* NaCl-type rubidium bromide (110) surface, 14.5 Å thick film: DFT (r2SCAN) calculated bandgap energy 4.5 eV; vs experiment: bulk RbBr (Fm-3m): band gap = 7.2 eV
* ordered InP₀.₅As₀.₅ (112̄0) surface (P3m1, #156), 8.4 Å thick film: revPBE calculated bandgap energy 1.5 eV
* α-titanium nitride bromide (Pmmn, #59), sheet, 2-layer: hybrid DFT (HSE06) calculated bandgap energy 1.5 eV
* rock-salt baria: RPBE calculated bandgap energy 2.3 eV; vs experiment: band gap = 4.0 eV (rocksalt)
* ordered Ga₀.₅Al₀.₅N (010) surface (Cm, #8), 6.3 Å thick film: HSE06@PBE calculated bandgap energy 3.6 eV
* Ge2 Sb2 Se5 (P3̄m1, #164), sheet, 2-layer: HSE06@PBE calculated bandgap energy 0.5 eV
* ordered CuIn₀.₅Al₁.₅ (Fmm2, #42): WC calculated bandgap energy 0.0 eV
* NaBiO₃ (sodium metabismuthate) (R3̄c, #167): HSE06@PBE calculated bandgap energy 1.3 eV; vs experiment: NaBiO3 (R-3): band gap = 2.62 eV
* HgCdS2 (P63mc), (10-10) surface, 3.6 Å film: HSE06@PBE calculated bandgap energy 2.2 eV
* Pt1 Rh1 (101) surface (P4/mmm, #123), 20.3 Å thick film: DFT (PBE) calculated bandgap energy 0.0 eV
* N6 Ti5 Zr1 (010) surface (C2/m, #12), 4.6 Å thick film: DFT (PBE) calculated bandgap energy 0.0 eV
* Co1 Mn1 P2 (010) surface (Pmn2₁, #31), 10.2 Å thick film: DFT (PBEsol) (remark: doubtful) calculated bandgap energy 0.0 eV
* Fe1 Mn1 V2 (110) surface (P4/mmm, #123), 8.0 Å thick film: DFT (r2SCAN) (remark: doubtful) calculated bandgap energy 0.0 eV
* ordered Hf₀.₅Zr₀.₅SeTe (C2/m, #12), sheet, 1-layer: DFT (PBE) calculated bandgap energy 0.0 eV
* Fe1 Nb1 Zn2 (P4/mmm, #123): BLYP calculated bandgap energy 0.0 eV
* GaS (P-6m2), sheet, 1 layer: r²SCAN+D3(BJ) calculated bandgap energy 2.9 eV; vs experiment: GaS (2H hexagonal, P63/mmc): band gap = 2.7 eV (few layers, 5 layers, spectroscopic imaging ellipsometry)
* NaHS (sodium sulfhydrate), (100) film, ≈11-Å-thick layer with the outermost Na substituted by Ag, indices in the ordered crystal's lattice basis: DFT (PBEsol) calculated bandgap energy 1.7 eV
* P1 Pb1 Te3 (R3̄, #148): HSE06@PBE calculated bandgap energy 1.3 eV
* rock-salt AgCl (Fm-3m), (001) surface, 14.0 Å film: PBE+D3 calculated bandgap energy 1.0 eV; vs experiment: bulk AgCl (Fm-3m): band gap = 3.25 eV (indirect)
* CoAuSi4 (R-3m), (11-20) surface, 7.8 Å film: DFT-LDA calculated bandgap energy 0.0 eV
* W2ReS6 (Cm): PBE+D3(BJ) calculated bandgap energy 0.0 eV
* clinoenstatite-type magnesium metagermanate (001) surface, 5.1 Å thick film: PBE0@PBE calculated bandgap energy 5.4 eV; vs experiment: bulk MgGeO3 (Pbca): optical gap = 5.68 eV (polycrystal, 295 K, diffuse reflectance)
* Ge4SSe3 (Pmc21), sheet, 1 layer: HSE06@PBE calculated bandgap energy 1.7 eV; vs experiment: GeS0.25Se0.75 (alloy, Pnma): band gap = 1.27 eV (nanostructure, diffuse reflectance)
* RuNbO4 (Cmmm): HSE03 calculated bandgap energy 0.0 eV